With r²SCAN+rVV10, we obtain for KSi3As3 (Pmn21, No. 31) a V/N of 25.3 A^3/atom. Calculations on ZnGeN2 (zinc germanium dinitride) (Pna21, No. 33) with r2SCAN yield a V/N of 11.3 A^3/atom. With r2SCAN, we obtain for Fe5B2Bi (I4/mcm, No. 140) a V/N of 12.4 A^3/atom. Calculations on Sn4Si25 (I-4, No. 82) (no spin) with r2SCAN yield a V/N of 21.6 A^3/atom. Calculations on NaLuMg6S8 (R3m, No. 160) with HSE06 yield a V/N of 22.6 A^3/atom. Calculations on TaW2O7F2 (C2, No. 5) with r2SCAN yield a V/N of 14.3 A^3/atom. Calculations on Ba2MgPd6 (Fm-3m) with r2SCAN yield a V/N of 21.1 A^3/atom. Calculations on MnIr2Se4 (C2/m, No. 12) with r2SCAN yield a V/N of 20.0 A^3/atom. Calculations on Hg2SnS4 (I-42m, No. 121) with r²SCAN+rVV10 yield a V/N of 25.9 A^3/atom. Calculations on Na3Ag2AuS3 (Cmcm) with r²SCANh yield a V/N of 27.8 A^3/atom. Calculations on BaSrPH (P21/c) with r²SCAN+rVV10 yield a V/N of 27.0 A^3/atom. With r2SCAN, we obtain for Li3Mn4As4 (P-42m, No. 111) a V/N of 19.4 A^3/atom. With r2SCAN, we obtain for CaAu4Zn2 (I4/mmm, No. 139) a V/N of 18.2 A^3/atom. Calculations on SrCa3Sb4 (P-62m, No. 189) with r2SCAN yield a V/N of 34.0 A^3/atom. With r²SCANh, we obtain for Li2TiMoO6 (R3, No. 146) a V/N of 10.4 A^3/atom. Calculations on CuCd2Se2I (P3m1, No. 156) with r2SCAN yield a V/N of 28.6 A^3/atom. Calculations on In4As3Te (I-42m, No. 121) with r²SCAN+rVV10 yield a V/N of 31.1 A^3/atom. With r2SCAN, we obtain for CdRh2S4 (Fd-3m, No. 227) a V/N of 18.9 A^3/atom. Calculations on HfMoTe2Se2 (P-3m1, No. 164) with rev-vdW-DF2 yield a V/N of 25.1 A^3/atom. Calculations on LuYCu2O4 (P-3m1, No. 164) with r2SCAN yield a V/N of 14.9 A^3/atom. With r²SCAN+rVV10, we obtain for P2S3 (diphosphorus trisulfide) (C2, No. 5) a V/N of 23.1 A^3/atom. Measurements on Cu2In2O5 (Pna21) find a volume of 11.85 Å³/atom (diffraction). With r²SCAN+U, we obtain for Cu2In2O5 (Pna21, No. 33) a V/N of 11.9 A^3/atom. With r2SCAN, we obtain for HfTiO4 (I41/a) a V/N of 10.6 A^3/atom. With HSE06+D3, we obtain for SnONH (Pnma) a V/N of 10.0 A^3/atom.